- ordered Mg0.5Zn0.5O [P-4m2, no. 115], biaxial ε∥ = -1.2%, (001) plane: GW (G0W0@PBE) calculated E_gap 3.61 eV [observed: Mg0.5Zn0.5O (alloy): band gap 4.5 eV (film, metastable solid solution)]
- ordered Sc0.125Ga0.5Al0.375N [Pm, no. 6], ε_[100] = -2%, uniaxial: mBJ conduction-band effective mass 0.31 m_e
- Au3Cu3Sn2 [Amm2, no. 38]: PET-OMat-S (machine-learned potential) V/N 17.5 Å3/atom
- Cd2Mn2O7 [Fd-3m, no. 227]: HSE03 largest local magnetic moment (spin contribution) 2.942 Bohr magnetons
- Y3ScHg4 [Im-3m, no. 229]: PET-OMat-S (machine-learned potential) GH 27.31 GPa, Hill Young's modulus EH 71.93 GPa, elastic stiffness coefficient c11 89.45 GPa, elastic stiffness coefficient c12 53.36 GPa, elastic stiffness coefficient c44 36.07 GPa
- In3Ga2AlN6 [P3m1, no. 156], ε_[11-20] = +3%, uniaxial: PBEsol V/N 13.4 Å3/atom
- In3O4Br [P4/mmm, no. 123], at 4 GPa: PBEsol volumetric change -5.438 %
- Cu4Ga2O7 [P63/mmc, no. 194]: PBE+U magnetization M 0.30 Bohr magnetons per atom
- Co4MgGe [P-6m2, no. 187], at 15 GPa: MACE-MPA-0 (machine-learned potential) V/N 11.3 Å3/atom
- carbon [R-3m, no. 166]: LDA lowest ω_opt(Γ) (< 0 if imaginary) 18.24 cm-1
- magnesium germanium nitride [R-3m, no. 166]: PBEsol D_calc 5.487 g/cm^3, mean distance to the closest neighbouring atom 2.079 angstrom, cell length a 2.964 angstrom, unit-cell edge length c 14.91 angstrom, smallest separation between any magnesium atom and another atom 2.195 angstrom [observed: MgGeN2 (Pna21): density 4.41 g/cm³ (X-ray density, X-ray powder diffraction)]
- ordered In0.75Ga0.25Te [I422, no. 97], biaxial ε∥ = +1.5%, (001) plane: PBEsol strain energy per atom 1.976 meV/atom, average of the two in-plane principal stresses (tension taken as positive) 0.728 GPa
- La3Sn2N3O4 [Immm, no. 71]: PBE V/N 14.9 Å3/atom
- HfMoCAs [P3m1, no. 156]: r2SCAN (remark: doubtful: it includes the strain energy of another functional's geometry) E_form -0.37 eV atom⁻¹
- CuPt-ordered GaP0.5As0.5 [R3m, no. 160], at the lattice parameters of Al2PAs: PBE+D4 calculated E_gap 0.91 eV [observed: unstrained GaP0.5As0.5 (alloy, F-43m): band gap 2.0 eV (300 K)]
- molybdenum diselenide, ultrathin sheet: rSCAN average in-plane Young's modulus of the sheet 110.5 N/m
- PdSn4 [Ccce, no. 68], at the lattice parameters of AuSn4: PBE+rVV10L (remark: doubtful) DOS near EF (about ±0.2 eV) 0.457 states/eV per atom
- MgGeSi2As4 [I-4, no. 82]: LDA E_form -0.02 eV atom⁻¹
- Ti4V4CN7 [Amm2, no. 38]: MACE-MPA-0 (machine-learned potential) bulk modulus B0 264 GPa
- ordered Ge2.5Si0.5N4 [R-3m, no. 166], ε_[1-100] = -3.6%, uniaxial: LDA V/N 9.1 Å3/atom
- C15 CaPd2 [Fd-3m]: r2SCAN cell length a 7.680 angstrom, D_calc 7.417 g/cm^3, mean distance to the closest neighbouring atom 2.872 angstrom, shortest bond length from Pd to its first coordination sphere 2.715 angstrom, longest Pd bond length in the first coordination shell 2.715 angstrom [observed: a = 7.652 Å (powder X-ray diffraction)]
- ZrI4 [P-43m], -1% biaxial strain in the (001) plane: PBE0@PBE calculated E_gap 4.33 eV
- NaLiTaNbO6 [R3]: LDA V/N 10.9 Å3/atom
- ordered Si0.5Ge0.5 [Imm2, no. 44], uniaxial ε_[100] = +1.6%, ε⊥ = 0: r2SCAN calculated min. direct gap 0.534 eV
- CuPt-ordered GaAs0.5Sb0.5, at the lattice parameters of Al2AsSb: PBE mean distance to the closest neighbouring atom 2.542 angstrom, average nearest-neighbor distance at the 4-coordinate Ga site 2.594 angstrom
- m-hafnium oxide: PW91 (remark: doubtful: it includes the strain energy of another functional's geometry) E_form -3.50 eV atom⁻¹ [observed: formation enthalpy -1113 kJ/mol (monoclinic, 298 K)]
- V2MnCoBi2 [R3m, no. 160]: PBE bulk modulus B0 132 GPa
- ordered AlP0.5As0.25Sb0.25 [Pmm2, no. 25], at 1.5 GPa: PBEsol V/N 22.6 Å3/atom
- ordered W0.5Mo0.5S0.75Te1.25 [Pm, no. 6]: PBE+D3(BJ) V/N 22.0 Å3/atom
- Al3N2P [Amm2, no. 38]: PBE+D3(BJ) E_form -0.23 eV atom⁻¹
- ordered AlAs0.5Sb0.5 [R3m, no. 160]: PET-OMat-S (machine-learned potential) lowest ω_opt(Γ) (< 0 if imaginary) 58.85 cm-1
- TaAl [P-6m2, no. 187]: optB86b-vdW lowest ω_opt(Γ) (< 0 if imaginary) 169.7 cm-1